First-principles data

r2SCAN run on KRb2TlCl6 in R-3 (remark: doubtful) finished: harmonic mean of the directional hole effective masses = 2.506 m₀
PBEsol run on Pb2AlNbO6 in Fm-3m finished: harmonic mean of the directional hole effective masses = 0.422 m₀, VRH shear modulus G = 95.00 GPa, E_Hill = 243.3 GPa, elastic tensor component C11 = 290.1 GPa, elastic tensor component C12 = 132.2 GPa
BLYP run on ScYS3 in R3c finished: harmonic mean of the directional hole effective masses = 0.609 m₀
vdW-DF2 run on ordered PbSnSeTe0.5S0.5 in Cm (remark: doubtful) finished: harmonic mean of the directional hole effective masses = 0.249 m₀
PBEsol run on CsLiTeO4 in F-43m (remark: doubtful) finished: harmonic mean of the directional hole effective masses = 2.436 m₀
SCAN+rVV10 run on CsRb2InBr2Cl2 in P2/m (remark: doubtful) finished: harmonic mean of the directional hole effective masses = 2.017 m₀
HSE03+SOC run on Cs2Ag2ZnHgSe4 in C222 finished: harmonic mean of the directional hole effective masses = 0.495 m₀, frequency of the highest optical mode at Γ in the computed cell = 165.2 1/cm
r2SCAN+rVV10 run on H2Pb2SOI2 in Cm finished: harmonic mean of the directional hole effective masses = 1.040 m₀, frequency of the highest optical mode at Γ in the computed cell = 3700 1/cm
r2SCAN+rVV10 run on YAlIn2F8 in P-1 (remark: doubtful) finished: harmonic mean of the directional hole effective masses = 0.987 m₀
LDA run on InAlO3 in P21/m (remark: doubtful) finished: harmonic mean of the directional hole effective masses = 1.880 m₀
PBEsol run on BeCd3SeTe3 in Cm finished: harmonic mean of the directional hole effective masses = 0.241 m₀, VRH shear modulus G = 16.74 GPa, E_Hill = 44.78 GPa, Poisson's ratio (Hill) = 0.337, aggregate compressional wave velocity V_P = 3.449 km/s
SCAN run on Na2SrPbBr6 in R3 finished: harmonic mean of the directional hole effective masses = 2.364 m₀
r2SCAN run on K4H2ClBr in P2/m (remark: doubtful) finished: harmonic mean of the directional hole effective masses = 3.648 m₀
PBEsol run on LiAgAl2Te4 in I-4 finished: harmonic mean of the directional hole effective masses = 0.375 m₀, VRH shear modulus G = 14.90 GPa, E_Hill = 39.59 GPa, elastic tensor component C11 = 52.05 GPa, elastic tensor component C12 = 30.31 GPa
r2SCAN+D4 run on ordered K0.5Na0.5CaFBr2 in Amm2 (remark: doubtful) finished: harmonic mean of the directional hole effective masses = 4.136 m₀
r2SCAN run on BaSrAlNbO6 in F-43m (remark: doubtful) finished: harmonic mean of the directional hole effective masses = 1.186 m₀
PBEsol run on Zn5S3SeTe in R3m (remark: doubtful: the gap is so narrow that the bands may be inverted) finished: harmonic mean of the directional hole effective masses = 0.245 m₀
r2SCAN run on Cs3SO4Cl in P-43m (remark: doubtful) finished: harmonic mean of the directional hole effective masses = 5.737 m₀
PBEsol+SOC run on K2Na2HgAs2 in R-3m finished: harmonic mean of the directional hole effective masses = 1.058 m₀, VRH shear modulus G = 5.58 GPa, E_Hill = 15.20 GPa, elastic tensor component C11 = 30.58 GPa, elastic tensor component C12 = 9.62 GPa
r2SCAN+D3(BJ) run on CaCdH2O2F2 in Pm (remark: doubtful) finished: harmonic mean of the directional hole effective masses = 2.420 m₀
PBEsol run on Al2B3N4P in Imm2 (remark: doubtful) finished: harmonic mean of the directional hole effective masses = 0.385 m₀
LDA run on YVS4 in I41/amd finished: harmonic mean of the directional hole effective masses = 0.981 m₀
PBEsol run on RbAgH2I4 in I222 (remark: doubtful) finished: harmonic mean of the directional hole effective masses = 0.950 m₀
rev-vdW-DF2 run on CaGeTeSe in P2/m finished: harmonic mean of the directional hole effective masses = 0.441 m₀
r2SCAN run on ordered Ga0.8Al0.2Sb in I-4m2 finished: harmonic mean of the directional hole effective masses = 0.089 m₀
r2SCAN+D3(BJ)-ATM run on Hg2GeTe4 in I-42m finished: harmonic mean of the directional hole effective masses = 0.171 m₀ [experimental value: Hg2GeTe4 (I-4): hole mass = 0.21 m_e (polycrystal, 323 K, density-of-states mass from Seebeck and Hall data)]
LDA run on TePI in P3m1 finished: harmonic mean of the directional hole effective masses = 0.343 m₀, VRH shear modulus G = 20.17 GPa, E_Hill = 50.00 GPa, elastic tensor component C11 = 87.61 GPa, elastic tensor component C12 = 21.81 GPa
optPBE-vdW run on ordered Mg0.25Cd0.25Zn0.5Te in Cm finished: harmonic mean of the directional hole effective masses = 0.221 m₀
r2SCAN run on Ga2AlP2As in Imm2 finished: harmonic mean of the directional hole effective masses = 0.283 m₀
LDA run on Li2PbSnCl6 in R3 finished: harmonic mean of the directional hole effective masses = 2.604 m₀
LDA run on LuHBr2 in P63/mmc finished: harmonic mean of the directional hole effective masses = 1.176 m₀
AK13 run on PbZn3Se2Te2 in Amm2 finished: harmonic mean of the directional hole effective masses = 0.784 m₀